Computed values

Crystal; Space group; System; Method; Remark; Result; experimental value
Pb2Sn2S3Se; R-3m; -; r2SCAN; -; "lattice constant a 4.206 Å; lattice constant c 41.19 Å"; -
Hf5Ta2C7; P-1; -; r2SCAN; -; "lattice constant a 3.236 Å; lattice constant b 5.618 Å; lattice constant c 9.726 Å"; -
alpha-NbPd3; -; -; PBEsol; -; "lattice constant a 3.877 Å; lattice constant c 7.968 Å"; a = 3.895, c = 7.913 Å (diffraction)
MgZnSe2; P3m1; Sb_Se (next to 1 Mg and 3 Zn), 1 out of 18; r2SCAN; -; "lattice constant a 4.108 Å; lattice constant c 6.790 Å; mean distance from the doped site to its 4 nearest neighbours 2.662 Å; change in volume per atom 1.390 %"; -
A-site-ordered perovskite EuCu3Mn4O12; -; -; PBEsol; not the ground state; lattice constant a 7.187 Å; -
SrAg3Al2; P6/mmm; -; r2SCAN; -; "lattice constant a 5.792 Å; lattice constant c 4.266 Å"; -
Pt6PdNi8; C2/m; -; r2SCAN; -; "lattice constant a 8.267 Å; lattice constant b 11.23 Å; lattice constant c 5.887 Å"; -
TiNiAl2; P3m1; Zn_Ni, 1 out of 9; r2SCAN; -; "lattice constant a 2.800 Å; lattice constant c 8.562 Å; mean distance from the doped site to its 12 nearest neighbours 2.686 Å; change in volume per atom 0.908 %"; -
HfFeZn4; F-43m; -; r2SCAN; -; lattice constant a 6.937 Å; -
SiO2; P212121; -; HSE06; -; "lattice constant a 7.076 Å; lattice constant b 7.161 Å; lattice constant c 7.162 Å; density 2.200 g/cm³; mean distance to the nearest neighbour 1.609 Å; mean distance from Si to its 4 nearest neighbours 1.609 Å"; a = 7.09, b = 7.22, c = 7.3 Å (diffraction, on the paper's own axes), density = 2.239 g/cm³ (β-tridymite, 428 K)
HfTaN2; P-3m1; Zr substituting for Hf, 1 in 9; r2SCAN; -; "lattice constant a 3.003 Å; lattice constant c 5.826 Å; mean distance from the doped site to its 6 nearest neighbours 2.344 Å; change in volume per atom 0.270 %"; -
Ti3VO6; Pm; -; PBEsol; -; "lattice constant a 4.861 Å; lattice constant b 2.901 Å; lattice constant c 7.628 Å"; -